r2SCAN, averaged at 300 K gives 2H-WSe2 (P63/mmc) an avg. m$_h$* of 0.84 m0. In the lab, WSe2 (monolayer, P63/mmc) shows a hole mass of 0.45 m_e (monolayer, temperature dependence of Shubnikov-de Haas oscillation amplitude). r2SCAN, averaged at 300 K predicts that CsV2SbO8 (P21/c) has an avg. m$_h$* of 6.64 m0. r2SCAN+D4, averaged at 300 K gives LiCuTeBr$_6$ (R3) an avg. m$_h$* of 4.94 m0. r2SCAN, averaged at 300 K gives Al$_4$CO$_4$ (I-4) an avg. m$_h$* of 5.41 m0. r2SCAN+D4, averaged at 300 K predicts that chalcopyrite AgGaSe$_2$ has an avg. m$_h$* of 0.57 m0. r2SCAN, averaged at 300 K predicts that CuI (P4/nmm) has an avg. m$_h$* of 0.77 m0. As measured, CuI (γ, F-43m) has a hole mass of 1.4 m_e. r2SCAN+rVV10, averaged at 300 K predicts that Cs$_2$HgCdCl$_6$ (Fm-3m) has an avg. m$_h$* of 0.67 m0. r2SCAN+rVV10, averaged at 300 K predicts that In$_3$Si$_2$H$_2$S$_3$ (P2$_1$/m) has an avg. m$_h$* of 0.37 m0. r2SCAN, averaged at 300 K gives NaCuSn4Te5 (I-4) an avg. m$_h$* of 0.18 m0. r2SCAN, averaged at 300 K predicts that Ge$_2$SiSe$_4$ (Pc) has an avg. m$_h$* of 0.43 m0. r2SCAN+D4, averaged at 300 K gives CuHgSCl (Pmma) an avg. m$_h$* of 1.14 m0. r2SCAN+rVV10, averaged at 300 K gives Sr$_3$Sc$_2$O$_5$I$_2$ (I4/mmm) an avg. m$_h$* of 1.22 m0. r2SCAN, averaged at 300 K predicts that chalcopyrite ZnSiP$_2$ has an avg. m$_h$* of 0.46 m0. As measured, it has a hole mass of 0.4 m_e. a calculation of effective masses (r2SCAN on HSE06's structure, without spin-orbit coupling) gives MgGeTeO6 (P312) an avg. m$_h$* of 4.73 m0, a m*$_{DOS}$,e of 0.39 m0, a minimum directional electron effective mass of 0.36 m0, a maximum directional electron effective mass of 0.48 m0, an energy separation to the next conduction band at the CBM of 3.28 eV and a DOS effective mass m$_d$* for holes of 12.44 m0. r2SCAN+rVV10, averaged at 300 K predicts that ZnSb$_2$O$_4$ (P4$_2$/mbc) has an avg. m$_h$* of 2.34 m0. a calculation of effective masses (r2SCAN on HSE06's structure, without spin-orbit coupling) predicts that SrGa$_2$SnO$_6$ (R-3) has an avg. m$_h$* of 4.09 m0, a m*$_{DOS}$,e of 0.36 m0, a minimum directional electron effective mass of 0.33 m0, a maximum directional electron effective mass of 0.45 m0, an energy separation to the next conduction band at the CBM of 3.44 eV and a DOS effective mass m$_d$* for holes of 20.59 m0. r2SCAN+rVV10, averaged at 300 K predicts that Zn$_2$GaAsTe$_2$ (Imm2) has an avg. m$_h$* of 0.43 m0. a calculation of effective masses (r2SCAN on HSE06's structure, without spin-orbit coupling) gives TlSr$_2$NbO$_6$ (R-3) an avg. m$_h$* of 1.26 m0, a m*$_{DOS}$,e of 0.92 m0, a minimum directional electron effective mass of 0.45 m0, a maximum directional electron effective mass of 0.46 m0, an energy separation to the next conduction band at the CBM of 1.56 eV and a DOS effective mass m$_d$* for holes of 4.58 m0. r2SCAN, averaged at 300 K gives KPbLaSe$_3$ (Cmcm) an avg. m$_h$* of 0.30 m0. r2SCAN+rVV10, averaged at 300 K predicts that LiSrAs (P6$_3$/mmc) has an avg. m$_h$* of 0.506 m0. r2SCAN, averaged at 300 K predicts that NaSr$_2$SbO (Cmcm) has an avg. m$_h$* of 0.61 m0. a calculation of effective masses (r2SCAN on HSE06+D3's structure, without spin-orbit coupling) gives ZrSe$_2$ (P-3m1) an avg. m$_h$* of 0.39 m0, a m*$_{DOS}$,e of 1.40 m0, a minimum directional electron effective mass of 0.38 m0, a maximum directional electron effective mass of 0.97 m0, an energy separation to the next conduction band at the CBM of 2.56 eV and a DOS effective mass m$_d$* for holes of 0.74 m0. r2SCAN, averaged at 300 K predicts that TlBa$_2$NbO$_6$ (Fm-3m) has an avg. m$_h$* of 0.77 m0. a calculation of effective masses (r2SCAN on HSE06's structure, without spin-orbit coupling) gives Ca5Sb2O2 (I4/mmm) an avg. m$_h$* of 0.61 m0, a m*$_{DOS}$,e of 0.28 m0, a minimum directional electron effective mass of 0.10 m0, a maximum directional electron effective mass of 0.56 m0, an energy separation to the next conduction band at the CBM of 0.86 eV and a DOS effective mass m$_d$* for holes of 1.91 m0. a calculation of effective masses (r2SCAN on HSE06's structure, without spin-orbit coupling) gives Ga$_5$SbP$_4$ (Imm2) an avg. m$_h$* of 0.28 m0, a m*$_{DOS}$,e of 0.81 m0, a minimum directional electron effective mass of 0.20 m0, a maximum directional electron effective mass of 0.49 m0, an energy separation to the next conduction band at the CBM of 0.56 eV and a DOS effective mass m$_d$* for holes of 0.85 m0. a calculation of effective masses (r2SCAN on HSE06's structure, without spin-orbit coupling) predicts that PbMgO$_3$ (R-3) has an avg. m$_h$* of 3.06 m0, a m*$_{DOS}$,e of 0.26 m0, a minimum directional electron effective mass of 0.25 m0, a maximum directional electron effective mass of 0.27 m0, an energy separation to the next conduction band at the CBM of 2.57 eV and a DOS effective mass m$_d$* for holes of 10.13 m0. r2SCAN+U, averaged at 300 K gives Tl$_2$MnVI$_6$ (R-3) an avg. m$_h$* of 4.40 m0. r2SCAN+rVV10, averaged at 300 K predicts that GaGeTe$_3$ (R-3) has an avg. m$_h$* of 0.40 m0. r2SCAN+rVV10, averaged at 300 K gives anti-La2O3-type Mg$_3$Sb$_2$ an avg. m$_h$* of 0.29 m0. As measured, it has a hole mass of 0.57 m_e (hexagonal, density-of-states). r2SCAN, averaged at 300 K predicts that Sr$_3$ZnTa$_2$O$_9$ (P-3m1) has an avg. m$_h$* of 0.98 m0. r2SCAN, averaged at 300 K gives BaGa$_4$As$_4$O$_{13}$ (I-4) an avg. m$_h$* of 7.33 m0. r2SCAN+rVV10, averaged at 300 K gives InGaS3 (R3m) an avg. m$_h$* of 1.68 m0.